BaSnTi2O6 (space group Imm2, #44) by PBE => electron effective mass 0.90 electron masses
CdHgSeTe (space group R3m, #160), external pressure of 3 GPa by CHGNet 0.3.0 (machine-learned potential) (remark: doubtful: it relaxed to a cell whose proportions differ from the given one's by over 8%; without LO-TO splitting) => highest zone-center phonon 152 cm⁻¹
Mg2Co3Cu3C2 (space group P-4m2, #115), external pressure of 5 GPa by r²SCAN => change in volume -2.633 %
Pt2GeSi (space group P21, #4) by PBE => density of states within about 0.2 eV of the Fermi level 0.229 states/eV per atom
NaSrHg2 (space group Fm-3m, #225) by LDA => density of states within about 0.2 eV of the Fermi level 0.762 states/eV per atom, mean Fermi velocity 5.767 10⁵ m/s
CoAgSn2 (space group Pmn21, #31) by PBEsol => density of states within about 0.2 eV of the Fermi level 0.499 states/eV per atom
L12 ScGa3 (space group Pm-3m) by LDA => volume 16 Å³ per atom; vs experiment: volume = 17.17 Å³/atom (diffraction)
Si2GeP4 (space group P21/m, #11) by RPBE => calculated band gap 0.0 eV
1T-tantalum diselenide (space group P-3m1, #164), under biaxial strain of -1.5% in the (0001) plane by r2SCAN+rVV10 => volume 22 Å³ per atom; vs experiment: unstrained TaSe2 (P63/mmc): volume = 21.67 Å³/atom (diffraction)
KLaTi2O6 (space group I-42m, #121), under biaxial strain of +1.6% in the (001) plane by PBE => volume 12 Å³ per atom
TiSnF8, atomically thin sheet, -1% in-plane biaxial strain by PBE => ionization energy 10.7 eV
HfNbSn2O8 (space group P-4m2, #115) by MACE-MPA-0 (machine-learned potential) => formation energy -2.4 eV per atom
Ga2AlN3 (space group Immm, #71), [001] axis strained uniaxially by -0.5% by LDA => calculated smallest direct gap 1.365 eV; vs experiment: Ga2AlN3 (alloy, P63mc): band gap = 4.09 eV (film, photoluminescence peak)
KLaCd2O4 (space group P4/mmm, #123), [100] axis strained uniaxially by +0.5% by PBEsol => volume 16 Å³ per atom
Li2CdSnS4 (space group Pmn21) by PBEsol => hole mass (harmonic mean over directions) 0.739 m_e
NiCO3 (nickel carbonate) (space group R-3c, #167), under biaxial strain of +1% in the (0001) plane by r²SCAN => lattice constant a 4.643 Å, lattice constant c 14.48 Å, density 4.375 g/cm³, mean distance to the nearest neighbour 1.449 Å, shortest distance from C to its first shell of neighbours 1.292 Å, longest distance from C to its first shell of neighbours 1.292 Å; vs experiment: unstrained NiCO3 (calcite type, R-3c): a = 4.598, c = 14.723 Å (299 K, X-ray diffraction); unstrained NiCO3 (rhombohedral, R-3c): density = 4.389 g/cm³